Computed values

## ZnPd<sub>5</sub>Se (#123), in the Pd<sub>5</sub>CdSe lattice
GGA-PBEsol results
remark: without LO-TO splitting
maximum zone-center phonon frequency (no LO-TO splitting): 204 cm-1

## Ga2PBr (P-6m2)
MACE-MPA-0 (machine-learned potential) results
remark: doubtful: it includes the strain energy of another functional's geometry
E<sub>form</sub>: -0.29 eV atom⁻¹

## Ti<sub>4</sub>FeMgO<sub>8</sub> (#216)
GGA-PBEsol results
spin polarization near the Fermi level: -25.23 %

## ordered PbSe<sub>0.5</sub>Te<sub>0.5</sub> (#6), under biaxial strain of +1.5% in the (010) plane
GGA-PBE results
average electron effective mass: 0.20 mₑ

## Cu<sub>8</sub>HfSc<sub>3</sub> (#160)
r²SCAN+SOC results
N(E) within ~0.4 eV of E<sub>F</sub>: 0.753 states/eV per atom

## Al<sub>2</sub>FeLa<sub>3</sub>O<sub>9</sub> (#123)
revPBE results
total magnetic moment per atom: 0.15 Bohr magnetons per atom

## AlInPAs (#160), under biaxial strain of -0.5% in the (0001) plane
SevenNet-l3i5 (machine-learned potential) results
E(ε) − E(0): 0.485 meV/atom
mean in-plane normal stress in the tension-positive convention: -0.633 GPa

## Mo<sub>2</sub>TiPtTe<sub>8</sub> (#25)
vdW-DF-cx results
N(E) within ~0.4 eV of E<sub>F</sub>: 0.660 states/eV per atom

## VMn<sub>6</sub>AgO<sub>12</sub> (#148)
r²SCAN results
total magnetic moment per atom: 1.20 Bohr magnetons per atom

## CdTl<sub>2</sub>GeTe<sub>4</sub> (#121)
GGA-PBEsol results
volume: 30.2 A^3/atom
experimental value: volume 31.08 Å³/atom (175 K, diffraction)

## Fe<sub>2</sub>Mn (#12), under biaxial strain of -0.75% in the (001) plane
MEAM (force field) results
E(ε) − E(0): 0.684 meV/atom
mean in-plane normal stress in the tension-positive convention: -1.234 GPa

## Ga<sub>2</sub>InP<sub>2</sub>Sb (#44), in the InGa<sub>2</sub>As<sub>2</sub>Sb lattice
PET-OMat-S (machine-learned potential) results
incompressibility: 36 GPa

## NbAs<sub>2</sub> (#12), +1.5% shear deformation between [010] and [100]
vdW-DF-C09 results
calculated E<sub>gap</sub>: 0.00 eV
experimental value: unstrained NbAs2 (C2/m): band gap 0 eV (a metal, no gap)

## Ti<sub>2</sub>ScKO<sub>6</sub> (#121)
GGA-PBEsol results
directionally averaged hole effective mass (harmonic mean): 1.047 mₑ

## TiSiC<sub>2</sub> (#156), under biaxial strain of +2% in the (0001) plane
DFT-LDA results
calculated lowest direct band-gap energy E<sub>dir</sub>: 1.164 eV

## Nb<sub>2</sub>TaSe<sub>6</sub>, nanosheet
GGA-PBEsol results
N(E) within ~0.2 eV of E<sub>F</sub>: 0.643 states/eV per atom

## Al<sub>12</sub>GdMg<sub>16</sub> (#160)
PBE+U results
calculated gap between occupied and unoccupied bands at the sampled k-points (may overestimate the band gap, reported as 0 below 0.1 eV): 0.00 eV

## Zn<sub>2</sub>CdCaO<sub>4</sub> (#38), under biaxial strain of +3% in the (010) plane
HSE results
calculated E<sub>gap</sub>: 2.19 eV

## ScZrCo2In (Cmmm), at 7.5 GPa
GGA-PBE results
volume: 16.2 A^3/atom

## Cr<sub>2</sub>MnO<sub>4</sub> (#216), under biaxial strain of +2% in the (001) plane
HSE results
total magnetic moment per atom: 0.86 Bohr magnetons per atom
experimental value: unstrained Cr2MnO4 (Fd-3m): saturation moment per atom 0.176 μB

## MoNbS<sub>4</sub>, nanosheet, uniaxial ΔL/L<sub>0</sub> = +1.5% along the in-plane direction orthogonal to a shortest lattice vector
r²SCAN results
vacuum work function: 6.18 eV

## MoTaZrSi<sub>6</sub> (#3)
PET-OMAD-S (machine-learned potential) results
incompressibility: 164 GPa

## Cs2Pb2ClBr5 (Fmm2), -2.4% biaxial strain in the (010) plane, other dimensions held
GGA-PBEsol results
directionally averaged hole effective mass (harmonic mean): 0.218 mₑ
E(ε) − E(0): 6.648 meV/atom
mean in-plane normal stress in the tension-positive convention: -1.233 GPa

## GaInScN<sub>3</sub> (#164)
HSE results
calculated E<sub>gap</sub>: 2.09 eV